{"formula": "GaAlO3", "sg": "Cmc21", "xc": "r²SCAN+D3(BJ)", "absorption edge at α = 10 μm⁻¹ [eV]": 5.038, "spectral reflectance at 589 nm [%]": 9.051, "index of refraction n for 589 nm light": 1.861, "589 nm extinction coefficient": 0.000, "index of refraction n for 193 nm light": 2.103, "193 nm extinction coefficient": 0.296}
{"formula": "NaNbTe2", "sg": "No. 187", "xc": "vdW-DF-cx", "remark": "without LO-TO splitting", "highest optical phonon frequency at Γ [cm⁻¹]": 260}
{"formula": "Zr5TaGe4", "sg": "No. 83", "case": "(001) in-plane biaxial strain of +2%, no out-of-plane cell relaxation", "xc": "PET-OMAD-S (machine-learned potential)", "energy relative to the unstrained structure [meV atom⁻¹]": 13.58, "half-trace of the in-plane stress tensor (compression negative) [GPa]": 5.648}
{"formula": "SnSe", "sg": "Pm-3m", "xc": "PET-MAD-S 1.6 (machine-learned potential)", "atomic volume [Å3/atom]": 24.6, "observed": "SnSe (Fm-3m): volume = 27.27 Å³/atom (diffraction)"}
{"formula": "Ru5Mo3", "sg": "No. 123", "case": "same cell size and shape as W5Mo3", "xc": "DFT (LDA)", "density of states within about 0.2 eV of the Fermi energy [states/eV per atom]": 1.115}
{"formula": "Rb2K2AuBr2Cl", "sg": "P2/m", "xc": "vdW-DF3-opt2", "formation energy from the elements [eV atom⁻¹]": -1.58}
{"formula": "Cu2CdSiO4", "sg": "No. 40", "xc": "MACE-MPA-0 (machine-learned potential)", "formation energy from the elements [eV atom⁻¹]": -1.31}
{"formula": "Ti2NbMoSe8", "sg": "Cm", "case": "+0.5% biaxial strain in the (100) plane", "xc": "DFT-HSE06", "net magnetic moment μ [μ_B/atom]": 0.09}
{"formula": "Ni2AgCu5", "sg": "No. 12", "case": "+2% (010) biaxial strain", "xc": "EAM (force field)", "energy relative to the unstrained structure [meV atom⁻¹]": 5.018, "half-trace of the in-plane stress tensor (compression negative) [GPa]": 3.231}
{"formula": "TaPt2", "sg": "No. 227", "case": "same cell size and shape as TaCo2", "xc": "DFT-PBEsol", "bulk modulus [GPa]": 923}
{"formula": "ZrIr2Si2", "sg": "No. 139", "xc": "DFT-PBEsol", "ρ_calc [g/cm^3]": 11.51, "mean nearest-neighbour distance [Å]": 2.467, "a [Å]": 3.949, "c lattice constant [Å]": 9.838, "average Ir-site bond length (4 nearest neighbors) [Å]": 2.373}
{"formula": "Mn6Al2O", "sg": "P-3m1", "xc": "DFT-PBEsol", "formation energy from the elements [eV atom⁻¹]": -0.29}